DFT results

PtNi (Pmmn, No. 59) by DFT-PBEsol -> D(E) averaged from about 0.2 eV below to about 0.2 eV above E$_F$ 1.523 states/eV per atom, average Fermi velocity 2.534 10⁵ m/s, DOS spin polarization near E$_F$ -56.08 %, Voigt–Reuss–Hill shear modulus 86.59 GPa, E$_{Hill}$ 233.0 GPa, largest local spin magnetic moment μ$_{spin}$ 0.733 μB [measured: Ni0.5Pt0.5 (alloy, Fm-3m): ordered moment = 0.28 μB (for Ni, magnetic diffuse neutron scattering)]